Simulation summary

rhombohedral AgSb(SO4)2 (space group R-3, no. 148) by DFT-HSE06 => theoretical energy band gap 4.8 eV
Ca7VN6 (space group Pbcn) by DFT-r2SCAN => electron band mass 5.40 m0
Y5Zn2Ga (space group I4/mcm) by DFT-r2SCAN => Ga magnetic moment 0.04 μB
triclinic AgHg2InBr4 (space group P1, no. 1) by r2SCAN+rVV10 => heat of formation -0.5 eV atom⁻¹
cubic BaSi2 (space group P4_332, no. 212) by DFT-r2SCAN => K/μ 1.49, longitudinal speed of sound 5.08 km/s, S-wave velocity VS 3.02 km/s, mean sound velocity vm 3.35 km/s, Debye temperature 339 K, lower limit of lattice thermal conductivity 0.71 W m-1 K-1; vs experimental value: BaSi2 (Pnma): longitudinal speed of sound = 4.1 km/s (measured sound velocity), Debye temperature = 260 K
monoclinic Hg3SiTe2F6 (space group C2/m, no. 12) by r2SCAN+rVV10 shifted to the HSE06 gap => long-wavelength index of refraction 2.35, high-frequency relative permittivity 5.51, real refractive index (589 nm) 2.55, zero-frequency electronic birefringence Δn(0) 0.273, double refraction for 589 nm light 0.354, Abbe number (νd) 8.4
tetragonal Tc3P (space group I-42m, no. 121) by DFT-r2SCAN (remark: metallic, and in good metals electrons carry most of the heat) => K/μ 2.75, longitudinal speed of sound 6.38 km/s, S-wave velocity VS 3.16 km/s, mean sound velocity vm 3.54 km/s, Debye temperature 442 K, lower limit of lattice thermal conductivity 1.2 W m-1 K-1
hexagonal Rh6In2Sn3B2 (space group P-62m, no. 189) by DFT-r2SCAN => density of states at the Fermi level with spin-orbit coupling 0.30 per eV per atom
tetragonal Li2YScAg2In2 (space group P-4m2, no. 115) by DFT-r2SCAN => perceptual lightness L* 74, CIELAB a* 2, b* value 1, C*ab 3
tetragonal Y5Ga2Al (space group I4/mcm, no. 140) by DFT-r2SCAN => 11 component of the elastic stiffness tensor in Voigt notation 112 GPa, 12 component of the elastic stiffness tensor in Voigt notation 35.8 GPa, 13 component of the elastic stiffness tensor in Voigt notation 43.8 GPa, 33 component of the elastic stiffness tensor in Voigt notation 81.1 GPa, 44 component of the elastic stiffness tensor in Voigt notation 47.3 GPa, 66 component of the elastic stiffness tensor in Voigt notation 45.5 GPa
trigonal Mg2ZnSb2 (space group P3m1, no. 156) by DFT-HSE06 => theoretical energy band gap 0.2 eV
rhombohedral SrPd2Au (space group R-3m, no. 166) by DFT-r2SCAN => Sr 4d partial density of states at the Fermi level per eV per Sr atom 0.14, Pd 4d partial density of states at the Fermi level per eV per Pd atom 0.27, Au 5d partial density of states at the Fermi level per eV per Au atom 0.056